{"formula": "Sn5S2Se2Te", "sg": "R3m", "case": "-2.4% biaxial strain in the (10-10) plane", "xc": "r2SCAN meta-GGA", "unit-cell edge length c [angstrom]": 52.37}
{"formula": "intermetallic CrRh2Sn", "sg": "I4/mmm, no. 139", "xc": "revTPSS", "electronic density of states near the Fermi level (within about 0.4 eV) [states/eV per atom]": 0.533, "maximum site-projected spin moment [Bohr magnetons]": 2.873}
{"formula": "hexagonal La2O3", "sg": "P-3m1", "case": "-0.75% uniaxial strain along [1-100]", "xc": "r2SCAN meta-GGA", "average volume per atom [Å3/atom]": 16.4, "experimental value": "unstrained La2O3 (Ia-3): volume 18.62 Å³/atom (diffraction)"}
{"formula": "Hg2SiGePAs3", "sg": "P1", "xc": "DFT (PBEsol)", "arithmetic mean of the Voigt and Reuss shear moduli [GPa]": 32.05, "Young's modulus (Voigt–Reuss–Hill average) [GPa]": 82.95, "Poisson's ratio (Hill)": 0.294, "speed of sound (longitudinal, polycrystalline) [km s⁻¹]": 4.066, "S-wave velocity of the polycrystalline material [km s⁻¹]": 2.196, "elastic-constant Debye temperature TD [K]": 254.2}
{"formula": "InS", "sg": "Fm-3m", "xc": "HSE06+D3(BJ)", "calculated band gap [eV]": 0.00, "experimental value": "InS (β, orthorhombic, Pnnm): band gap 2.07 eV (indirect)"}
{"formula": "Fe2Al3", "sg": "P-3m1", "case": "on the lattice of Fe2Ga3", "xc": "MS-PBEl", "magnetization M [Bohr magnetons per atom]": 0.79}
{"formula": "thortveitite-type In2Si2O7", "case": "under uniaxial strain of +2% in the [001] direction", "xc": "optB86b-vdW", "energy difference ΔE with respect to the unstrained lattice [meV/atom]": 1.978, "uniaxial stress (tension positive) [GPa]": 2.872}
{"formula": "MgCd5Te6 (magnesium cadmium telluride)", "sg": "C222, no. 21", "case": "[010]–[001] shear strain: +4.5%", "xc": "DFT (PBEsol)", "min. optical phonon freq. at Γ (imag. as negative) [cm-1]": 33.82}
{"formula": "intermetallic Au2Cu3", "sg": "I4/mmm, no. 139", "case": "at p = 3 GPa", "xc": "SevenNet-0 (machine-learned potential)", "min. optical phonon freq. at Γ (imag. as negative) [cm-1]": 67.77}
{"formula": "Al2In3P3As2", "sg": "R3m, no. 160", "case": "at p = 1.5 GPa", "xc": "HSE06 hybrid DFT", "min. optical phonon freq. at Γ (imag. as negative) [cm-1]": 39.41}
{"formula": "RbKMg2Sb2 (rubidium potassium magnesium antimonide)", "sg": "P4mm, no. 99", "xc": "r2SCAN meta-GGA", "calculated band gap [eV]": 1.60}
{"formula": "Ta5W3N8 (tantalum tungsten nitride)", "sg": "C2/m, no. 12", "xc": "DFT (PBEsol)", "heat of formation [eV per atom]": -0.87}